First-principles data

Q: What does evGW0@PBEsol give for Sb2Se2Te (R-3m)?
A: The computed widest gap near the Fermi level is 0.684 eV and the computed gap between filled and empty levels is 0.684 eV.

Task: estimate the HSE06 result for substitutional strontium on the yttrium site in yttrium pentaphosphide (P2₁/m) (1/6 substitution).
Answer: computed widest gap near the Fermi level 0.443 eV and computed gap between filled and empty levels 0.000 eV

Q: What does r²SCAN50 give for substitutional magnesium on the cadmium site (site 1 of 2) in Cd₂Zn₅S₇ (Cm) (1/4 substitution)?
A: The computed widest gap near the Fermi level is 5.688 eV and the computed gap between filled and empty levels is 5.688 eV.

Task: estimate the DD-PBE0 result for monoclinic tungsten trioxide (P2₁/c).
Answer: computed widest gap near the Fermi level 3.183 eV and computed gap between filled and empty levels 3.183 eV
In the lab, it shows a band gap of 2.7 eV (indirect).

Task: estimate the HSE06 result for substitutional aluminum on the zinc site in In₂MnZnF₆ (Fm3̄m) (1/4 substitution) (remark: doubtful: the moment doesn't fit the electron count, so bands are partly filled on this k-mesh).
Answer: computed widest gap near the Fermi level 3.502 eV, computed gap between filled and empty levels 0.000 eV, net spin moment of the cell 19.75 μB and largest spin moment on one atom 4.643 μB

Q: What does PBEsol give for substitutional zinc on the copper site in Ba₂Cu₂Cd₂S₅ (C2/m) (1/6 substitution)?
A: The computed widest gap near the Fermi level is 0.533 eV and the computed gap between filled and empty levels is 0.000 eV.
As measured, undoped Ba2Cu2Cd2S5 (C2/m) has a band gap of 2.21 eV (UV-vis diffuse reflectance).

Task: estimate the HSE06 result for Lu substituting for Sr in SrGe2O5 (C2/c) (1 in 4).
Answer: computed widest gap near the Fermi level 3.835 eV and computed gap between filled and empty levels 0.000 eV

Task: estimate the HSE06 result for Tl₄PbTe₃ (I4/mcm).
Answer: computed widest gap near the Fermi level 0.438 eV and computed gap between filled and empty levels 0.438 eV
Experiment gives it a band gap of 0.19 eV (tetragonal, single crystal, ellipsometry / UV-vis diffuse reflectance).

Q: What does PBEsol give for NaBiZr₂O₆ (R3)?
A: The computed widest gap near the Fermi level is 3.201 eV and the computed gap between filled and empty levels is 3.201 eV.

Task: estimate the HSE06 result for Cr₂MnZnF₈ (C2/m) (remark: not the ground state).
Answer: computed widest gap near the Fermi level 3.079 eV, computed gap between filled and empty levels 3.079 eV and largest spin moment on one atom 4.437 μB

Q: What does HSE06 give for a neutral zinc-on-mercury antisite (site 2 of 2) in ordered Cd₀.₆₂₅Hg₀.₂₅Zn₀.₁₂₅S (Cm) (supercell size: 48 atoms)?
A: The computed widest gap near the Fermi level is 1.857 eV and the computed gap between filled and empty levels is 1.857 eV.

Task: estimate the HSE06 result for a neutral oxygen vacancy (site 4 of 4) in Na₂SVO₄F₃ (P1̄) (supercell size: 44 atoms) (remark: doubtful).
Answer: computed widest gap near the Fermi level 3.194 eV